First-principles data

HSE06 hybrid DFT run on β-lead monoxide finished: computed lowest direct band-gap energy E_dir = 3.231 eV, median of the energy distribution of optical transitions = 6.176 eV [observed: PbO (P4/nmm): smallest direct gap = 2.84 eV (300 K, optical absorption)]
rev-vdW-DF2 run on CoSCl in C2/m finished: computed lowest direct band-gap energy E_dir = 0.703 eV
r2SCAN meta-GGA run on Ba2ZnAsBi in P21/m, -2% biaxial strain in the (010) plane finished: computed lowest direct band-gap energy E_dir = 0.454 eV
HSE06 hybrid DFT run on pyrochlore-type lanthanum zirconate, -2% biaxial strain in the (001) plane finished: computed lowest direct band-gap energy E_dir = 5.557 eV, E_strained − E_unstrained = 11.45 meV per atom, ⟨σ∥⟩ (tension positive) = -6.568 GPa
vdW-DF-cx run on InGa5Te3Se3 in Cm, -0.5% biaxial strain in the (001) plane finished: computed lowest direct band-gap energy E_dir = 1.082 eV
r2SCAN+rVV10 run on monosilane in I-43m, -1.6% biaxial strain in the (111) plane finished: computed lowest direct band-gap energy E_dir = 7.233 eV
DFT (PBEsol) run on BaBi2HfO6 in R3, on the lattice of SrBi2HfO6 finished: computed lowest direct band-gap energy E_dir = 2.961 eV
SOGGA11 run on MgHg2S2Se in Cmc21 finished: computed lowest direct band-gap energy E_dir = 1.329 eV
HSE06 hybrid DFT run on ZrSeS in P-4m2, +1% uniaxial strain along [100] finished: computed lowest direct band-gap energy E_dir = 0.743 eV
sX-LDA run on Ca3GeSe4 in P4/mmm finished: computed lowest direct band-gap energy E_dir = 1.258 eV
HSE06 hybrid DFT run on BaSrAg2Au2Sn2Se8 in P2, -1% biaxial strain in the (001) plane finished: computed lowest direct band-gap energy E_dir = 1.311 eV, E_strained − E_unstrained = 0.664 meV per atom, ⟨σ∥⟩ (tension positive) = -0.362 GPa
HSE06 hybrid DFT run on CdZrF6 in P-31c, -0.5% biaxial strain in the (0001) plane finished: computed lowest direct band-gap energy E_dir = 8.132 eV